Computed values

r2SCAN gives monoclinic NiPt₃Ge₂Si₂ (Pm) (-4.5% biaxial strain in the (001) plane, other dimensions held) a computed band gap of 0.00 eV.
revPBE predicts that tetragonal Ba₂AsTaO₆ (P4/mmm) has a computed band gap of 0.00 eV.
LDA predicts that delafossite InCuO₂ (R3̄m) (-2% uniaxial strain along [0001]) has a computed band gap of 0.31 eV.
HSEsol predicts that trigonal Nd₂S₂Te (P3̄m1) has a computed band gap of 1.96 eV.
WC predicts that orthorhombic AlScYN₃ (Imm2) (-3% biaxial strain in the (010) plane) has a computed band gap of 0.36 eV.
PBEsol gives hexagonal BiHf₃ (P6₃/mmc) (on the lattice of Ti3Bi) a computed band gap of 0.00 eV.
HSE06@PBE gives monoclinic AuInS₃ (C2/c) (+2.4% biaxial strain in the (100) plane) a computed band gap of 1.28 eV.
Experiment gives GaSe (P63mc) a band gap of 3.0 eV (film, 2 layers, 77 K, scanning tunnelling spectroscopy). PBE+D3(BJ) predicts that 4H-GaSe (+1.5% biaxial strain in the (0001) plane) has a computed band gap of 0.47 eV.